Simulation summary

According to GGA-PBEsol, the (100) surface of Al3Sn (I4/mmm) (8.5 Å film) has a work function of 4.31 eV. According to GGA-PBE, a (0001) film of ruthenium metal (Ru) (thickness ≈ 11 Å, Mo substituted for the outermost Ru) has a work function of 4.90 eV. According to GGA-PBE, the (110) CuSn4 surface (Ccce, no. 68) (thickness t = 8.5 Å) has a work function of 4.04 eV. According to WC, the (110) SrCu2Sb2 surface (P4/nmm, no. 129) (thickness t = 6.8 Å) has a work function of 3.90 eV. According to DFT-LDA, the (10-10) CoAg surface (R-3m, no. 166) (thickness t = 6.3 Å) has a work function of 4.80 eV. At the GGA-PBEsol level, the (110) KHg2 surface (Imma, no. 74) (thickness t = 8.6 Å) shows a work function of 2.87 eV. When NbN (phase not stated) is measured, the work function is 3.92 eV. At the GGA-PBEsol level, the (11-20) WC-type niobium mononitride surface (P-6m2, no. 187) (thickness t = 8.8 Å) shows a work function of 4.15 eV. According to DFT-LDA, a sheet of WCSe (Pmn21, no. 31) (2 monolayers) has a work function of 4.56 eV. At the GGA-PBE level, the (010) surface of W5Mo (Cmmm) (6.8 Å film) shows a work function of 4.83 eV. According to GGA-PBEsol, the (100) YCuAsP surface (P4/nmm, no. 129) (thickness t = 5.7 Å) has a work function of 4.40 eV. In experiments on Ni (Fm-3m), the work function is 5.22 eV. According to GGA-PBE, the (0001) hexagonal close-packed nickel surface (thickness t = 4.0 Å) has a work function of 5.08 eV. According to PBE+D3(BJ), a sheet of NaBiAsBr (R3m, no. 160) (3 monolayers) (remark: doubtful) has a work function of 3.43 eV. At the DFT-LDA level, the (110) surface of Sc2ZnPb (P4/mmm) (9.8 Å film) shows a work function of 4.16 eV. At the GGA-PBE level, a neutral W vacancy defect (site 2 of 2) in a sheet of W2MoS6 (27-atom supercell) shows a work function of 5.52 eV. At the DFT-LDA level, a sheet of TlGaSeTe (P63mc, no. 186) (thickness 1 layer) shows a work function of 4.88 eV. At the GGA-PBEsol level, a (110) film of SrMgScCd (thickness ≈ 8 Å, Ba substituted for the outermost Sr) shows a work function of 2.88 eV. At the GGA-PBE level, the (010) surface of TaWMo2 (Cmm2) (11.4 Å film) shows a work function of 4.61 eV. According to revPBE, a sheet of TiZrTe4 (P2/m) (1 layer) has a work function of 4.85 eV. At the GGA-PBEsol level, the (10-10) beta-Pd2As surface (thickness t = 5.8 Å) shows a work function of 4.78 eV. According to GGA-PBEsol, a (111) film of CeSn3 (thickness ≈ 8 Å, La substituted for the outermost Ce) has a work function of 3.85 eV. According to DFT-LDA, a substitutional Bi impurity at the Se site (site 1 of 2) in a sheet of Ga3Te2Se (doped with 25% bismuth) (remark: doubtful) has a work function of 5.03 eV. According to GGA-PBEsol, the (11-20) surface of L11 NiCu (R-3m) (7.4 Å film) has a work function of 4.54 eV. In experiments on the (110) surface of Nb (Im-3m), the work function is 4.63 eV ((110) face). According to r²SCAN, the (110) body-centered cubic niobium metal surface (thickness t = 14.0 Å) has a work function of 4.59 eV. According to GGA-PBE, the (10-10) Nb2CN surface (R-3m, no. 166) (thickness t = 3.6 Å) has a work function of 3.25 eV.